First-principles data

DFT-LDA run on 1T-PtS2 [P-3m1], on the lattice of PtSe2 (remark: without LO-TO splitting) finished: highest Γ-point phonon frequency = 304 cm⁻¹; vs lab value: PtS2 (P-3m1): highest zone-centre phonon = 343 cm⁻¹ (film, Raman)
PBE+D3(BJ) run on trigonal VNb₃S₄Se₄ [P-3m1], biaxial ε∥ = -2%, (0001) plane finished: perpendicular strain ε⊥ along the (0001) normal = 1.135 %
GGA-PBE run on cubic zirconium nitride, biaxial ε∥ = +3%, (001) plane finished: electronic density of states near the Fermi level (within about 0.2 eV) = 0.351 states/eV per atom, Fermi velocity averaged over the Fermi surface = 9.596 10⁵ m/s, strain energy = 34.72 meV per atom, average in-plane stress (σxx + σyy)/2 (tensile > 0) = 14.36 GPa
PBE+D3(BJ) run on FePSe3 [R-3], -2.4% biaxial strain in the (0001) plane (remark: doubtful) finished: perpendicular strain ε⊥ along the (0001) normal = 4.259 %
SevenNet-0 (machine-learned potential) run on orthorhombic Nb₂AsP [Imm2] finished: bulk modulus K = 157 GPa
PBE+D3 run on rhombohedral Sr₂HgGa₂O₆ [R-3m] finished: calculated bandgap = 0.7 eV
DFT-LDA run on hexagonal TiMoS₂Te₂ [P-6m2], biaxial ε∥ = +1.5%, (0001) plane finished: volume = 21 Å3/atom
r2SCAN meta-GGA run on SnBiSbTe₄, two-dimensional structure (remark: without LO-TO splitting) finished: highest Γ-point phonon frequency = 164 cm⁻¹
PET-OMat-S (machine-learned potential) run on TiNbSi2 [Pmm2] finished: volume = 15 Å3/atom
GGA-PBE run on tetragonal LuFeIn₃ [P4/mmm] finished: lattice parameter a = 6.851 Å, c-axis length = 6.778 Å
DFT-LDA run on cubic Mn₄Ni₃Pd [Im-3m], (111) plane strained biaxially by +3%, remaining dimensions unchanged finished: mean nearest-neighbor separation = 2.476 Å, minimum first-shell coordination distance d_min of Ni = 2.476 Å, distance from Ni to its farthest first-shell neighbor = 2.542 Å
SCAN run on tetragonal FeYAsS [P4/nmm], opposite spins on successive (110) layers (remark: doubtful: it includes the strain energy of another functional's geometry) finished: ΔE relative to the FM-initialized calculation = -165.9 meV per Fe atom